Computed values

Calculations on Ni2AsTe (space group P-6m2) with r2SCAN yield a cell volume per atom of 16 Å³/atom. With r2SCAN, we obtain for Si (space group C2/m) a cell volume per atom of 20 Å³/atom. In experiments on Si (Fd-3m), the volume is 20.02 Å³/atom (300 K, diffraction). With r2SCAN, we obtain for H2Si4C4O (space group R-3m) a cell volume per atom of 10 Å³/atom. Calculations on NaCaPd6 (space group P63/mmc) with r2SCAN yield a cell volume per atom of 16 Å³/atom. With HSE06+D3, we obtain for CaC2 (space group P63/mmc) a cell volume per atom of 19 Å³/atom. Measurements on CaC2 (P-1) find a volume of 16.32 Å³/atom (diffraction). With HSE06+D3, we obtain for K7AsS2 (space group I4/mmm) a cell volume per atom of 31 Å³/atom. With HSE06, we obtain for stannite-type CZTS a cell volume per atom of 20 Å³/atom. In experiments on Cu2ZnSnS4 (I-4), the volume is 20.02 Å³/atom (293 K, diffraction). With r2SCAN, we obtain for Ta$_9$Au$_2$ (space group R$\bar{3}$m) a cell volume per atom of 18 Å³/atom. Calculations on Co10Ni3Si30 (space group R-3m) with r2SCAN yield a cell volume per atom of 13 Å³/atom. With r2SCAN, we obtain for Cu2HgGa (space group P4/nmm) a cell volume per atom of 15 Å³/atom. With r2SCAN, we obtain for CaY$_2$C (space group R$\bar{3}$m) a cell volume per atom of 28 Å³/atom. Calculations on MoGa31Sn7Sb16Te8Se (space group Cm) with r2SCAN+rVV10 yield a cell volume per atom of 29 Å³/atom.